DFT results

[SCAN] zincblende GaP, -1.2% (001) biaxial strain: theoretical VBM–CBM gap = 1.71 eV [experiment: unstrained GaP (zinc blende, F-43m): band gap = 2.34 eV (10 K)]